{"compound": "stannite CZTS", "method": "DFT (PBEsol)", "volume per atom [A^3/atom]": 19.4, "experiment": "Cu2ZnSnS4 (I-4): volume 20.02 Å³/atom (293 K, diffraction)"}
{"compound": "rhombohedral KFrBr₂", "space_group": "R3̄m, rhombohedral", "method": "HSE12", "volume per atom [A^3/atom]": 44.1}
{"compound": "orthorhombic Mo₂NbCN₂", "space_group": "Amm2, orthorhombic", "method": "DFT (PBEsol)", "volume per atom [A^3/atom]": 10.2}
{"compound": "KRhS2", "space_group": "P-3m1", "method": "DFT (PBEsol)", "volume per atom [A^3/atom]": 19.7}
{"compound": "tetragonal SnCu₂Ti", "space_group": "P4/mmm, tetragonal", "method": "vdW-DF-cx", "volume per atom [A^3/atom]": 15.1}
{"compound": "InGa3Ge4O14", "space_group": "R-3m", "method": "r2SCAN+D3(BJ)", "volume per atom [A^3/atom]": 9.7}
{"compound": "RbMnSe2", "space_group": "I-4m2", "method": "DFT (PBEsol)", "volume per atom [A^3/atom]": 26.8}
{"compound": "tetragonal InSc₂Al", "space_group": "P4/mmm, tetragonal", "method": "PET-OMat-S (machine-learned potential)", "volume per atom [A^3/atom]": 21.1}
{"compound": "cubic spinel cadmium indate", "system": "-2.4% (111) biaxial strain", "method": "MACE-MPA-0 (machine-learned potential)", "volume per atom [A^3/atom]": 14.1, "experiment": "unstrained CdIn2O4 (Fd-3m): volume 13.75 Å³/atom (diffraction)"}
{"compound": "tetragonal scandium arsenate", "space_group": "I4₁/a, tetragonal", "method": "Hartree-Fock", "volume per atom [A^3/atom]": 10.4}
{"compound": "tetragonal InAuNi₂", "space_group": "P4/mmm, tetragonal", "method": "WC", "volume per atom [A^3/atom]": 14.4}
{"compound": "L10 IrV", "space_group": "P4/mmm, tetragonal", "system": "+0.5% (100) biaxial strain", "method": "revTPSS", "volume per atom [A^3/atom]": 13.6, "experiment": "unstrained IrV (P4/mmm): volume 13.79 Å³/atom (diffraction)"}
{"compound": "Bi2O2Se", "space_group": "I4/mmm", "method": "DFT (PBEsol)", "volume per atom [A^3/atom]": 18.2, "experiment": "volume 18.49 Å³/atom (diffraction)"}
{"compound": "tetragonal TaNO", "space_group": "I4₁md, tetragonal", "system": "-1.5% (001) biaxial strain", "method": "DFT (PBEsol)", "volume per atom [A^3/atom]": 12.9, "experiment": "unstrained TaNO (P21/c): volume 10.66 Å³/atom (diffraction)"}
{"compound": "rhombohedral In₇N₂P₅", "space_group": "R3m, rhombohedral", "method": "SevenNet-l3i5 (machine-learned potential)", "volume per atom [A^3/atom]": 23.0}
{"compound": "Rh3Ga", "space_group": "P63/mmc", "method": "DFT (PBEsol)", "volume per atom [A^3/atom]": 13.6}
{"compound": "orthorhombic MoW₂VSi₈", "space_group": "Cmmm, orthorhombic", "method": "DFT (r2SCAN)", "volume per atom [A^3/atom]": 13.2}
{"compound": "orthorhombic cadmium aluminum selenide", "space_group": "Cccm, orthorhombic", "method": "MACE-MPA-0 (machine-learned potential)", "volume per atom [A^3/atom]": 25.0, "experiment": "CdAl2Se4 (I-4): volume 25.20 Å³/atom (diffraction)"}
{"compound": "cubic Cu₃SbS₄", "space_group": "P4̄3m, cubic", "system": "-1.2% [111] uniaxial strain", "method": "PET-OMat-S (machine-learned potential)", "volume per atom [A^3/atom]": 19.8, "experiment": "unstrained Cu3SbS4 (I-42m): volume 19.49 Å³/atom (diffraction)"}
{"compound": "Rb2TeCl2Br4", "space_group": "I4/m", "method": "hybrid DFT (HSE06)", "volume per atom [A^3/atom]": 35.1}
{"compound": "cubic La₄N₃", "space_group": "Pm3̄m, cubic", "method": "DFT (PBEsol)", "volume per atom [A^3/atom]": 20.2}
{"compound": "PNO", "space_group": "I212121", "system": "-1% biaxial strain in the (010) plane", "method": "hybrid DFT (HSE06)", "volume per atom [A^3/atom]": 12.4}
{"compound": "CoAg2SnSe4", "space_group": "I-4", "method": "PET-OMat-S (machine-learned potential)", "remark": "not the ground state", "volume per atom [A^3/atom]": 26.5}
{"compound": "tetragonal AgZn₅", "space_group": "P4/mmm, tetragonal", "method": "HISS", "volume per atom [A^3/atom]": 15.2}